When Fe$_{6}$CoPt (P4/mmm) (+1% biaxial strain in the (001) plane) is calculated with EAM (force field), the atomic volume is 11.6 Å3/atom.
We ran PBEsol on L10 NiFe (P4/mmm) (at 6 GPa) and found that its minimum optical phonon frequency ω$_{min}$ at the Γ point (imaginary modes negative) is 222.1 1/cm.
When TiO2(B) (C2/m) (-3% biaxial strain in the (001) plane) is calculated with rigid-ion Morse (force field) (remark: doubtful: it relaxed to a cell whose proportions differ from the given one's by over 8%), the atomic volume is 12.0 Å3/atom. In experiments on unstrained TiO2 (P42/mnm), the volume is 10.41 Å³/atom (diffraction).
We ran r2SCAN on RuPt (R$\bar{3}$m) (+1% biaxial strain in the (0001) plane, other dimensions held) and found that its minimum optical phonon frequency ω$_{min}$ at the Γ point (imaginary modes negative) is 114.3 1/cm.